- YbTe [Fm$\bar{3}$m, #225], (001) surface, 9.3 Å film: r2SCAN+D4 (remark: doubtful: it includes the strain energy of another functional's geometry) surface energy 0.50 J/m2
- β-brass (CuZn) [Pm$\bar{3}$m, #221]: r²SCAN (remark: doubtful: it includes the strain energy of another functional's geometry) formation energy -0.09 eV/atom [lab value: formation enthalpy = -23.9 kJ/mol]
- HfSiO$_4$ [Cmmm, #65], (010) surface, 9.8 Å film: GGA-PBEsol ionization potential 6.83 eV
- PtNiSi$_2$ [Pmn2$_1$, #31], (100) surface, 7.0 Å film: r²SCAN (remark: doubtful: it includes the strain energy of another functional's geometry) surface energy 1.75 J/m2
- ordered Al$_{0.75}$Ga$_{0.25}$P [P$\bar{4}$3m, #215]: GGA-PBEsol calculated band gap 1.49 eV
- AlBSb$_2$ [R3m, #160], (11$\bar{2}$0) surface, 6.0 Å film: GGA-PBEsol work function 4.14 eV
- alpha-Si$_3$N$_4$ [P31c, #159], substitutional Sb impurity at the Si site (site 2 of 2), 1 in 12: WC net spin moment of the cell 1 μB, largest spin moment on one atom 0.296 μB
- SrPbMgMoO6 [I-4]: AM05 (remark: doubtful: the cell and its end members may not have kept one structure) energy of mixing from Sr2MgMoO6 and Pb2MgMoO6 in the I4/m structure -1.456 meV/atom
- Si3C [P-4m2], Al substituting for Si (next to 4 Si), 16.7% Al: LAK density of states within about 0.4 eV of the Fermi level 0.193 states/eV per atom
- anhydrite (CaSO$_4$) [Cmcm, #63], (100) surface, 10.5 Å film: GGA-PBEsol ionization potential 7.45 eV
- MgCu2-type ZrV$_2$: r²SCAN lattice constant a 7.331 Å [lab value: a = 7.439 Å (C15)]
- CoNi$_3$Pd$_4$ [R$\bar{3}$m, #166], neutral antisite Ni on the Co sublattice, 32-atom cell, from the pure elements: SevenNet-l3i5 (machine-learned potential) formation energy -0.11 eV
- SrZnAlSi$_2$ [P3m1, #156], (11$\bar{2}$0) surface, 4.2 Å film: GGA-PBE work function 4.08 eV
- PdNi [R$\bar{3}$m, #166], (11$\bar{2}$0) surface, 6.6 Å film: GGA-PBEsol magnetic moment 0.56 μB/atom
- TaNb$_6$C$_7$ [R$\bar{3}$m, #166], substitutional Bi impurity at the Nb site (site 1 of 3), 5.56% Bi: GGA-PBE density of states within about 0.4 eV of the Fermi level 0.344 states/eV per atom
- TiSSe, neutral S vacancy defect in a sheet, 36-atom cell: GGA-PBE height between the outermost atoms 3.181 Å, mean outward shift of the defect site's first shell of neighbours 0.430 Å, largest shift of a host atom 0.430 Å